Computed values

formula & space group & case & functional & remark & result & observed \\
\hline
orthorhombic CoGe & No. 62 & -1% biaxial strain in the (010) plane & PET-OMAD-S (machine-learned potential) & - & total energy per atom referenced to zero strain 0.807 meV/atom; average in-plane normal stress (+ tensile, − compressive) -1.008 GPa & - \\
tetragonal Sc2RuNi & No. 123 & - & PBEsol & - & heat of formation -0.6 eV/atom & - \\
Ta4InC2P & P-6m2 & - & optB88-vdW & - & volume 15 Å³/atom & - \\
half-Heusler HfPdSn & - & -2.4% biaxial strain in the (111) plane & r2SCAN & - & calculated E_g 0.4 eV & - \\
hexagonal SiGe & No. 186 & +1% biaxial strain in the (10-10) plane, other dimensions held & LMBJ & - & calculated E_g (direct) 1.178 eV & - \\
tetragonal AgPtNiZn & No. 119 & - & PET-OMat-S (machine-learned potential) & - & volume 14 Å³/atom & - \\
Ag2HgO4 & I41/a & - & HSE06 & - & calculated E_g (direct) 1.897 eV & - \\
monoclinic Ca2MoO5 & No. 5 & - & PBEsol & - & bulk modulus B_0 80 GPa & - \\
tetragonal KAgO & No. 129 & - & HSE06 & - & calculated E_g (direct) 1.167 eV & - \\
HfTaSi2CGe3 & Cm & - & r2SCAN & - & volume 18 Å³/atom & - \\
η-AuSn4 & No. 68 & +0.8% biaxial strain in the (010) plane & PBEsol & - & lowest zone-centre optic mode frequency (negative when imaginary) 29.69 cm⁻¹ & - \\
ZrNbGe2Sb2 & P4mm & -3% biaxial strain in the (001) plane, other dimensions held & LDA & - & near-Fermi-level density of states (DOS, window half-width ≈ 0.2 eV) 0.257 states/eV per atom; total energy per atom referenced to zero strain 35.70 meV/atom; average in-plane normal stress (+ tensile, − compressive) -10.50 GPa & - \\
trigonal Ga2SeS & No. 156 & +1% uniaxial strain along [1-100] & r2SCAN+D3(BJ) & without LO-TO splitting & highest Γ-point phonon frequency 341 cm⁻¹ & unstrained GaSe0.5S0.5 (alloy, layered hexagonal, P63/mmc): highest zone-centre phonon 340 cm⁻¹ (Raman spectroscopy) \\
Ag4Cu3AuSb4 & I-42m & - & r2SCAN & - & near-Fermi-level density of states (DOS, window half-width ≈ 0.4 eV) 0.306 states/eV per atom; highest Γ-point phonon frequency of the simulation cell 166.9 cm⁻¹; mixing energy relative to AgCuSb and AgAuSb in the P4/nmm structure 4.996 meV/atom & - \\
InSb & - & - & r2SCAN & - & lattice thermal conductivity at room temperature, averaged over x, y and z 15.58 W/(m K); direction-averaged lattice contribution to the thermal conductivity at room temperature with every element isotopically pure 15.68 W/(m K) & thermal conductivity 0.16 W/(cm K) (300 K, lattice part, n-type) \\
HfTiSe2Te2 & P3m1 & - & r2SCAN-L & - & near-Fermi-level density of states (DOS, window half-width ≈ 0.2 eV) 0.288 states/eV per atom & - \\
tetragonal Sn2Zn3Te5 & No. 119 & - & r2SCAN+D3(BJ) & - & calculated E_g 0.3 eV & - \\
tetragonal Fe2CoNiPd4P4 & No. 121 & - & HSE06 & - & isotropic aggregate V_P 5.937 km/s; aggregate shear-wave velocity V_S 2.996 km/s; Debye temperature Θ_D from the average sound velocity 433.4 K & - \\
monoclinic Sn2HfGeN4 & No. 8 & - & PBEsol & without LO-TO splitting & highest Γ-point phonon frequency 777 cm⁻¹ & - \\
TiHg & P4/nmm & - & optB88-vdW & doubtful & near-Fermi-level density of states (DOS, window half-width ≈ 0.2 eV) 0.851 states/eV per atom; mean Fermi speed 3.232 10⁵ m/s & - \\
hexagonal CrN & No. 187 & - & LDA & - & near-Fermi-level density of states (DOS, window half-width ≈ 0.2 eV) 0.643 states/eV per atom; mean Fermi speed 3.554 10⁵ m/s & - \\
trigonal InCdGaF6 & No. 149 & +3.6% biaxial strain in the (0001) plane & HSE06 & - & calculated E_g 3.5 eV & - \\
tetragonal Sn3Ge5 & No. 115 & +0.75% biaxial strain in the (110) plane & r2SCAN & - & lattice strain Δd/d_0 of the (110) planes -0.619 % & - \\
orthorhombic NiZnGa & No. 38 & - & PBEsol & - & near-Fermi-level density of states (DOS, window half-width ≈ 0.2 eV) 0.402 states/eV per atom; Hill shear modulus 57.62 GPa; Young's modulus E in the Hill approximation 148.7 GPa; ν_VRH 0.291; isotropic aggregate V_P 5.155 km/s; aggregate shear-wave velocity V_S 2.800 km/s & - \\
rhombohedral FrRuF6 & No. 148 & - & r2SCAN & doubtful: two programs disagree under PBEsol & maximum local spin moment 1.840 μB & - \\
tetragonal AsTe & No. 139 & - & r2SCAN & - & near-Fermi-level density of states (DOS, window half-width ≈ 0.2 eV) 0.345 states/eV per atom; mean Fermi speed 12.42 10⁵ m/s & - \\
rhombohedral Li2Zn3Al & No. 166 & - & HSE06 & - & volume 16 Å³/atom & - \\
TiIr7 & Fm-3m & +1% biaxial strain in the (001) plane & PBEsol & - & volume 14 Å³/atom & - \\
KGaGeSeS3 & P1 & - & PBEsol & - & volume 27 Å³/atom & - \\
monoclinic SrCa2PbTe4 & No. 10 & - & GW (G0W0@PBEsol) & - & calculated E_g 2.7 eV & - \\
tetragonal Ba4Ge3O10 & No. 139 & -1.5% uniaxial strain along [110] & PET-MAD-S 1.6+D3(BJ) (machine-learned potential) & without LO-TO splitting & highest Γ-point phonon frequency 608 cm⁻¹ & - \\
monoclinic InGa2Al3As4Sb2 & No. 8 & -1.5% uniaxial strain along [100] & HSE06 & - & calculated E_g (direct) 0.868 eV & - \\